When a (110) thin film of indium(III) phosphide (about 8 Å thick) is calculated with PBEsol, the length of lattice vector a is 4.150 Å, the length of lattice vector b is 5.870 Å, the mean distance to the closest neighbouring atom is 2.522 Å and the thickness between the outermost atoms is 6.741 Å. We ran PBE on HfNbO4 in P2_1/c and found that its heat of formation is -2.95 eV atom⁻¹. We ran PBEsol on the (100) surface of SiGe in Iba2 (6.8 Å film, hydrogen-capped) and found that its EA is 3.71 eV. When NiSi in Pmmn is calculated with PBEsol, the length of lattice vector a is 2.966 Å, the length of lattice vector b is 3.253 Å and the lattice constant c is 4.686 Å. Experimentally, NiSi (Pmmn) has a = 3.027 Å (powder XRD, on the paper's own axes). When a scandium-for-strontium substitution in SrCdF4 in R-3m (1 in 4) is calculated with WC, the substitutional energy is 0.85 eV. We ran HSEsol on the (001) face of hafnium titanate in P-42_1m (18.5 Å film) and found that its calculated minimum direct energy gap is 4.034 eV. We ran PBE on the (11-20) face of magnesium zirconate in R3c (5.3 Å film) and found that its surface energy per unit area is 0.97 J/m^2. When a (11-20) thin film of ZnSiCS (about 8 Å thick (on the ordered crystal's own axes), with Te for the outermost S) is calculated with rSCAN, the ionization energy is 4.70 eV. We ran PBE on a neutral Sn-on-Se antisite (next to 1 Sn and 2 Ti) in a sheet of Ti3SnSe8 (36-atom cell) and found that its calculated E_LUMO − E_HOMO is 0.022 eV. When In4NAs2Sb in Pmm2 is calculated with PET-OMAD-S (machine-learned potential), the heat of formation is 0.04 eV atom⁻¹. We ran HSE06@PBE on the (11-20) face of LiInAsCl in R3m (8.4 Å film) and found that its calculated band gap is 2.33 eV. We ran PBE on BaSr3Si8 in R32 and found that its G_VRH is 32.33 GPa, its Hill Young's modulus EH is 81.53 GPa, its maximum zone-centre phonon frequency ω_max of the modelled cell is 391.3 cm-1, its ΔH_mix relative to BaSi2 (P4332) and SrSi2 (P4332) is 1.535 meV atom⁻¹, its ν (Hill average) is 0.261 and its speed of sound (longitudinal, polycrystalline) is 5.271 km/s. When a silicon-for-phosphorus substitution (next to 4 Al) in InAlPSb in P-4m2 (1 in 8) is calculated with PBEsol, the length of lattice vector a is 4.223 Å, the lattice constant c is 12.19 Å, the ⟨dNN⟩ (dopant site, 4-fold coordination) is 2.473 Å and the relative variation of the volume per atom is 0.574 %. When the (010) face of NbW in Cmmm (6.7 Å film) is calculated with LDA, the surface energy per unit area is 3.14 J/m^2. When a neutral nitrogen vacancy (next to 6 Hf) in Hf2ZrCN2 in P3m1 (24-atom cell, from the pure elements) is calculated with PBEsol (remark: doubtful), the ΔEf is 3.60 eV. When a manganese-for-nickel substitution (next to 1 Bi, 2 In, 6 Ni and 2 Sb) in Ni6In2BiSb in Pmm2 (8.33% Mn) is calculated with LDA, the electronic density of states near the Fermi level (within about 0.4 eV) is 0.672 states/eV per atom, the spin polarization near EF is -8.56 %, the net spin magnetisation per cell is 3.049 Bohr magnetons and the largest atomic spin magnetic moment is 2.465 Bohr magnetons.